MoS2, 2D form by HSE06+SOC => calculated direct band gap 2.259 eV
TaTiN2 (space group P4/mmm, tetragonal), (001) plane strained biaxially by +0.8% by CHGNet 0.3.0 (machine-learned potential) => lowest optical phonon frequency at Γ (imaginary shown as negative) -118.4 cm-1
Bi2RuFeO6 (space group R3, rhombohedral), +3% axial strain in the [0001] direction by r²SCAN => average DOS within approximately ±0.2 eV of the Fermi level 0.502 states/eV per atom, degree of spin polarisation around EF 64.18 %, maximum site-projected spin moment 3.960 μB
SnMoS4 (space group Cm, monoclinic) by PBE+D3(BJ) => average DOS within approximately ±0.2 eV of the Fermi level 0.333 states/eV per atom
SnH2 (space group Fm-3m, cubic) by PET-MAD-S 1.6 (machine-learned potential) => longitudinal sound speed in the polycrystalline material 3.576 km s⁻¹, isotropic aggregate VS 1.467 km s⁻¹, Debye temperature from elastic constants 212.0 K
Ti4S4Te3Se, sheet by HSEsol (remark: doubtful) => E_vac − E_CBM 4.6 eV
BiSb3Se6, 2D form by PBE+D3 (remark: doubtful) => E_vac − E_CBM 4.0 eV
InAlBi2 (space group F-43m, cubic) by PBE+D3(BJ) => heat of formation 0.1 eV atom⁻¹
spinel CdCr2S4 (space group Fd-3m) by GGA-PBEsol => calculated VBM–CBM gap 0.2 eV; vs measured: optical gap = 1.6 eV (spinel, 300 K, approximate)
BaSnO3 (space group Pm-3m, cubic), lattice fixed to that of SrSnO3 by HSE06@PBE => calculated direct band gap 3.639 eV; vs measured: unstrained BaSnO3 (cubic perovskite, Pm-3m): smallest direct gap = 3.57 eV (single crystal, 300 K, STEM-EELS)
LaBiAl2O6 (space group R32), -0.75% biaxial strain in the (0001) plane by CHGNet 0.3.0+D3(BJ) (machine-learned potential) => mean atomic volume 11 Å³ per atom
RbAgF3 (space group Pm-3m, cubic), +0.5% axial strain in the [111] direction by SevenNet-0 (machine-learned potential) => lowest optical phonon frequency at Γ (imaginary shown as negative) 64.64 cm-1
Co3Cu2 (space group P3m1, trigonal), (0001) plane strained biaxially by +2% by r²SCAN => magnetization M 1.1 μ_B/atom
cubic perovskite YAlO3 (space group Pm-3m), at 20 GPa by HSE06@PBE => calculated direct band gap 5.469 eV
α-cristobalite GeO2, +0.5% axial strain in the [110] direction by GGA-PBEsol => energy relative to the unstrained structure -0.018 meV atom⁻¹, axial stress under uniaxial loading (tensile positive) 0.154 GPa
HfPtS4 (space group P2/m, monoclinic), (001) plane strained biaxially by +0.8% by LDA (VWN) (remark: doubtful: it includes the strain energy of another functional's geometry) => energy relative to the unstrained structure 3.202 meV atom⁻¹